Calculated properties

formula  symmetry  case  method  calculated band gap [eV]  experiment
Cu3SO4F  P-43m  -  TPSS  0.00  -
Ag2HfMgSe4  I-4, #82  -  GGA-PBEsol  1.71  -
La8Pt2S3Se2Te  C2/m, #12  -2.25% biaxial strain in the (100) plane  HISS  0.00  -
Cd2S7Sn5  R3m, #160  -  HSE  0.34  -
tetragonal IrTi  -  -0.8% uniaxial strain along [110]  HSEsol  0.00  unstrained IrTi (phase not stated): band gap 0 eV (a metal, no gap)
In2AgAu3Sn3  P3m1  +2.25% shear strain between [11-20] and [0001]  OFR2  0.00  -
hcp Al  P63/mmc  +1.6% uniaxial strain along [0001], other dimensions held  HSE  0.00  unstrained Al (phase not stated): band gap 0 eV (a metal, no gap)
CCl2Eu2N2  C2/m, #12  -  DD-r²SCANH  2.61  -
AsTe  Fm-3m, #225  -1% uniaxial strain along [001]  r²SCAN  0.00  -
NbSiZr  P-62m, #189  -  HSE  0.00  -
Al2BN4Y  P2/m, #10  -  HSE  1.37  -
ordered Cs1.5K1.5Sb  R-3m, #166  on the lattice of Cs3K3As2  r²SCAN  0.00  -
Cd5PbSe4Te2  P3m1, #156  -  r²SCAN  0.73  -
Bi2Se2Te  R3m, #160  +3% biaxial strain in the (0001) plane  SCAN  0.32  unstrained Bi2Se2Te (alloy, R-3m): band gap 0.25 eV (ARPES at 10-80 K)
NbRhV4  F-43m, #216  -  HISS  0.00  -
D019 WCo3  P63/mmc  -1.2% biaxial strain in the (0001) plane  HSE  0.00  -